LiRhO2 [Fd-3m] by LDA => calculated band gap 1.25 eV
CuAl3 [C2/c, no. 15] by HISS => volume 15.0 Å³ per atom
CdGa [P-6m2, no. 187], lattice fixed to that of MgGa by WC => resistivity times mean free path, ρλ (along c) 6.358 10⁻¹⁶ Ω m²
Zr2Fe2Sn [Cmmm, no. 65] by PBEsol => net moment 0.32 μB per atom
AuGa2AlAs4 [I-42m, no. 121] by HSE06 => volume 23.2 Å³ per atom
Mg2Cd4SeSTe4 [C2, no. 5] by PBEsol => volume 27.6 Å³ per atom
BaCuP [P6_3/mmc, no. 194] by PBEsol => density of states within about 0.2 eV of the Fermi level 0.193 states/eV per atom
Al4AsSb3 [P-4m2, no. 115], uniaxial strain ∥ [100]: +2% by TPSS => volume 28.4 Å³ per atom
YZr2Rh3 [P4/mmm] by r2SCAN (remark: without LO-TO splitting) => top optical phonon 207 cm⁻¹
dititanium nitride [P-3m1, no. 164], lattice fixed to that of Hf2N by HSE06 => density of states within about 0.2 eV of the Fermi level 0.558 states/eV per atom, mean Fermi velocity 3.415 10⁵ m/s
Ti3Sn2S5Se5 [P3m1] by rVV10 => volume 22.9 Å³ per atom
Ca3GaN [Pm-3m] by PBEsol => energy of formation -0.65 eV per atom
TlScCdF6 [P312, no. 149] by LDA (remark: doubtful: it relaxed to a cell whose proportions differ from the given one's by over 8%) => energy of formation -2.97 eV per atom
Ba2Co2RhAuB4 [C222, no. 21] by vdW-DF3-opt2 => density of states within about 0.2 eV of the Fermi level 0.430 states/eV per atom
RbO2Cl [Cmcm, no. 63], (001) in-plane biaxial strain of +1%, no out-of-plane cell relaxation by MVS => calculated band gap 3.03 eV
CS14 [R-3m, no. 166] by rVV10 => volume 25.4 Å³ per atom [experiment: volume = 25.30 Å³/atom (diffraction)]